WC gives Fe6AlSi in P-6m2, no. 187 (remark: doubtful: it includes the strain energy of another functional's geometry) an energy of formation of -0.2 eV per atom.
GGA-PBEsol gives Rh4Au2Ni5 in P-1, no. 2 (remark: without LO-TO splitting) a top optical phonon of 249 cm⁻¹.
r2SCAN meta-GGA predicts that Hf2Ti2MoIr3 in I-4m2, no. 119 (+1% (001) biaxial strain) (remark: doubtful: the average over energy may be far from the value at the Fermi level itself, and can even change the other way) has a density of states within about 0.2 eV of the Fermi level of 0.428 states/eV per atom.
HSE06+D3 predicts that cubic LaGaO3 has a theoretical smallest direct gap of 5.034 eV. Experimentally, LaGaO3 (Pnma) has a band gap of 4.4 eV.
GGA-PBEsol gives Y3NiAg2 in P4/mmm, no. 123 an elastic constant C33 of 116.8 GPa, an elastic constant C44 of 33.77 GPa, a Poisson's ratio (Hill average) of 0.321, a longitudinal speed of sound in a polycrystal of 4.214 km/s, a transverse speed of sound in a polycrystal of 2.165 km/s and an elastic Debye temperature of 260.0 K.
MS1 predicts that Ce2GeCl2 in P-3m1, no. 164 (under 4 GPa pressure) has a density of states within about 0.2 eV of the Fermi level of 0.821 states/eV per atom, a spin polarisation near the Fermi level of 95.00 % and a largest spin moment on one atom of 0.885 μB.
PET-OMat-S (machine-learned potential) gives Sc3As2Se in P63/mmc, no. 194 (uniaxial strain ε = -1.5% along [0001]) an energy relative to the unstrained cell of 1.643 meV/atom and a uniaxial stress, positive in tension of -1.687 GPa.
r2SCAN meta-GGA predicts that CaLa3Pt2Si2 in P-1, no. 2 has an energy of formation of -1.0 eV per atom.
r2SCAN+D3(BJ) gives SrAs4O6Br2 in I4/mmm, no. 139 a density of states within about 0.4 eV of the Fermi level of 0.086 states/eV per atom.
PBEsol+D3 predicts that Ga4Al3SbAs6 in R3m, no. 160 (remark: doubtful: it includes the strain energy of another functional's geometry) has an energy of formation of -0.3 eV per atom.
r2SCAN meta-GGA predicts that Sr8Ir4Fe3Co in R3m, no. 160 has a volume of 31 Å³ per atom.
WC predicts that K2LiAgBr2Cl2 in Pmm2, no. 25 has a theoretical smallest direct gap of 3.184 eV.
r2SCAN meta-GGA predicts that Ag2CaBr4 in C2/m, no. 12 has a theoretical band gap of 2.6 eV.
rVV10 predicts that C7H9N in Fdd2, no. 43 has a theoretical band gap of 3.8 eV.
DFT-LDA gives NiAl5 in P-3m1, no. 164 a density of states within about 0.2 eV of the Fermi level of 0.395 states/eV per atom.
HSE06 hybrid DFT gives MgZn3S3Te in P3m1, no. 156 a theoretical band gap of 1.3 eV.